Simulation summary

Q: What does r²SCAN+D3(BJ) give for NbMo2WSe8 in Pmm2, no. 25 (biaxial ε∥ = -1.5%, (010) plane)?
A: The volume per atom is 20.3 Å3/atom.

Q: What does PBE+D3(BJ) give for 1T-SnSe2 in P-3m1 (-1.5% uniaxial strain along [1-100])?
A: The volume per atom is 25.4 Å3/atom.
As measured, unstrained SnSe2 (P-3m1) has a volume of 25.64 Å³/atom (diffraction).

Task: estimate the GFN1-xTB (tight binding) result for SiGe7 in Pmm2, no. 25.
Answer: volume per atom 24.0 Å3/atom

Q: What does SevenNet-0 (machine-learned potential) give for RuCoNiAl6 in P3m1?
A: The volume per atom is 15.7 Å3/atom.

Task: estimate the GGA-PBEsol result for TiNbCo4 in F-43m, no. 216 (biaxial ε∥ = +1.2%, (111) plane).
Answer: volume per atom 12.2 Å3/atom

Q: What does PET-MAD-S 1.6 (machine-learned potential) give for hcp Fe in P63/mmc (+1% biaxial strain in the (0001) plane)?
A: The volume per atom is 10.0 Å3/atom.
As measured, unstrained Fe (Im-3m) has a volume of 11.77 Å³/atom (300 K, diffraction).

Task: estimate the GGA-PBEsol result for MnS2 in Pa-3, no. 205.
Answer: volume per atom 13.5 Å3/atom

Q: What does GGA-PBEsol give for W2GeSi3 in Amm2 (+1.6% biaxial strain in the (001) plane)?
A: The volume per atom is 14.1 Å3/atom.